First-principles data

Crystal  Symmetry  measured  Theory  Volume [Å³/atom]
rhombohedral sodium copper phosphide Na$_{3}$Cu$_{3}$P$_{2}$  #166  -  r²SCAN+rVV10  18
cubic AlBa$_{2}$SbO$_{6}$  #225  -  DFT-HSE06  13
tetragonal lanthanum gold silicide LaAu$_{2}$Si$_{2}$  #139  volume = 19.15 Å³/atom (diffraction)  DFT-r2SCAN  20
hexagonal barium nickel rhodium bromide Ba$_{2}$NiRhBr  #187  -  r²SCAN+rVV10  28